Simulation summary

With HSE06, we obtain for trigonal Ag2RhIrS4 (P-3m1) a volume of 19.5 Å³/atom.
Calculations on orthorhombic ZnMnS2 (010) (Pna21) with r²SCAN yield a surface energy of 0.55 J/m2.
Calculations on tetragonal Ga2TeS4 (I4/m) with HSE06+D3 yield a calculated least direct gap of 3.03 eV, a calculated band gap with spin-orbit coupling of 2.63 eV, a density of 4.29 g/cm³ and an energy above competing phases of 17 meV/atom.
With r²SCAN, we obtain for BaMg2Si2O7 (Pnma) a magnetic moment of 0.00 μB/atom.
With r²SCAN, we obtain for orthorhombic tin niobate (Pbcn) a volume of 13.2 Å³/atom. Measurements on SnNb2O6 (C2/c) find a volume of 12.87 Å³/atom (diffraction).
Calculations on triclinic GaP3N6 (P1) with r²SCAN yield a density of 3.66 g/cm³, an energy above competing phases of 41 meV/atom and a cohesive energy of 4.61 eV/atom.
With r2SCAN+rVV10, we obtain for tetragonal LaSbSe (001) (P4/nmm) a work function of 4.85 eV.
Calculations on orthorhombic SrIrO3 (Cmcm) with r²SCAN yield a magnetic moment of 0.00 μB/atom.